Within PET-MAD-S 1.6 (machine-learned potential), Nb2Mo3 [C2/m] is found to have a V/N of 16.6 Å³ per atom.

Within PBE, monoclinic NaBiZrTiO6 [Cm] is found to have a V/N of 16.5 Å³ per atom.

Within PET-OMat-S (machine-learned potential), orthorhombic YGaAlN3 [Imm2] is found to have a V/N of 11.2 Å³ per atom.

Within PET-OMat-S (machine-learned potential), trigonal AuCuSn2 [P-3m1] is found to have a V/N of 21.6 Å³ per atom.

Within PET-OMat-S (machine-learned potential), orthorhombic WMoIrCu5 [Amm2] is found to have a V/N of 13.3 Å³ per atom.

B2 NiAl was studied in SevenNet-l3i5 (machine-learned potential), where its V/N equals 12.0 Å³ per atom. Measurements on NiAl (Pm-3m) find a volume of 11.96 Å³/atom (diffraction).

Within r2SCAN, monoclinic ordered Hf0.125Zr0.875N [C2/m] is found to have a V/N of 12.0 Å³ per atom.

Within rigid-ion Morse (force field), monoclinic SnGeSi4O12 [C2] is found to have a V/N of 14.3 Å³ per atom.

GeSiN2O [Cm] was studied in PBEsol, where its V/N equals 12.9 Å³ per atom.

rhombohedral ScBiAl2O6 [R3] was studied in MACE-MPA-0 (machine-learned potential), where its V/N equals 10.8 Å³ per atom.

trigonal ordered In0.5Ga0.5S [P-3m1] was studied in CHGNet 0.3.0+D3(BJ) (machine-learned potential), where its V/N equals 23.3 Å³ per atom.

Within MACE-MPA-0 (machine-learned potential), Fe3Co3Ni2Pd [P31m] is found to have a V/N of 11.9 Å³ per atom.

Within PBEsol, B20 AlPt [P213] is found to have a V/N of 14.4 Å³ per atom.

Within revPBE, InGaP2N4O2 [P1] is found to have a V/N of 13.2 Å³ per atom.

Within rVV10, SnPbGe2Se3S [Cm] is found to have a V/N of 26.5 Å³ per atom.

tetragonal Ba2ScGaO4F2 [I4/mmm] was studied in r2SCAN+rVV10, where its V/N equals 13.5 Å³ per atom.

GaN was studied in MACE-MPA-0+D3(BJ) (machine-learned potential), where its V/N equals 11.4 Å³ per atom. Experimentally, GaN (P63mc) has a volume of 11.52 Å³/atom (diffraction).

hexagonal PdAg3 [P-6m2] was studied in r2SCAN, where its V/N equals 16.7 Å³ per atom.

orthorhombic CoWP [Pnma] was studied in r2SCAN, where its V/N equals 12.0 Å³ per atom.

rhombohedral Na2TaNbS6 [R3] was studied in PBE, where its V/N equals 21.9 Å³ per atom.

Within PET-OMat-S+D3(BJ) (machine-learned potential), triclinic Hf2ZrPtS8 [P-1] is found to have a V/N of 20.7 Å³ per atom.

Within PBEsol, tetragonal MgGaN [P4/nmm] is found to have a V/N of 12.5 Å³ per atom.

Within PBEsol, monoclinic Mg2Zn6S6SeTe [Cm] is found to have a V/N of 21.4 Å³ per atom.

Within PBEsol, trigonal BAlN2 [P3m1] is found to have a V/N of 8.2 Å³ per atom.